Crystal; Space group; System; Functional; Calculated band gap [eV]; experiment
ScGaN2; P3m1; -4.5% uniaxial strain along [1-100], other dimensions held; GLLB-SC; 4.0; -
LuAu₂In₂; I4/mmm, #139; using the LaAu₂In₂ cell parameters; optB86b-vdW; 0.0; -
LaScIn₂O₆; R-3, #148; +0.8% [11-20] uniaxial strain; HSE; 4.4; -
V₅Mo₃; P4/mmm, #123; -; r²SCAN; 0.0; -
LaOBr; P4/nmm, #129; -; AM05; 3.7; band gap = 5.35 eV (powder, diffuse reflectance)
RbKAu₂S₂; Amm2, #38; -; HSE; 2.9; -
Na₂CaSnSTe₃; Cm, #8; +1% equibiaxial strain in (100); GGA-PBEsol; 1.0; -
NiAlGe; F-43m, #216; under uniaxial strain of +2.4% in the [110] direction, other dimensions fixed; HSE; 0.0; -
Zr₂SiGeO₈; I-4m2, #119; -; LDA; 4.6; -
La₆InAgZn₄; I4/mmm, #139; under uniaxial strain of +2.4% in the [001] direction, other dimensions fixed; HSE; 0.0; -
wurtzite MgTe; P6₃mc, #186; under uniaxial strain of -3% in the [11-20] direction, other dimensions fixed; BLYP; 2.3; unstrained MgTe (β, wurtzite, P63mc): band gap = 3.49 eV (direct)
Ru5Ge; P2/m; -; HSE; 0.0; -
InGa₂AlAs₄; R3m, #160; -; HISS+SOC; 1.2; -
Al2Si2S3O3; P1; -; HSE; 3.5; -
Al₄P₂AsSb; Amm2, #38; +1.5% biaxial strain parallel to (001), zero out-of-plane strain; HSE12; 1.4; -
Hf₃TiCN₃; P4/mmm, #123; -; r2SCAN+D3(BJ)-ATM+SOC; 0.0; -
ScAlN2; P-4m2; +2% biaxial strain in the (110) plane, other dimensions held; TASK; 3.2; -
LaCu2In3; P6/mmm; -; HSE; 0.0; -
MgLaAuP2; P3m1; -; mBJ; 0.8; -
ZrMoZn₄; F-43m, #216; -; HSEsol; 0.0; -
CsRb₅Au₂Br₄; C2/m, #12; -; GGA-PBEsol; 3.2; -
Na2ZnSiSe4; I-4; -; AM05; 2.3; -
MgZr₂Au; P4mm, #99; using the MgZr₂Rh cell parameters; HSE; 0.0; -
HfRuCoP2; I-4m2; -; HISS+SOC; 0.0; -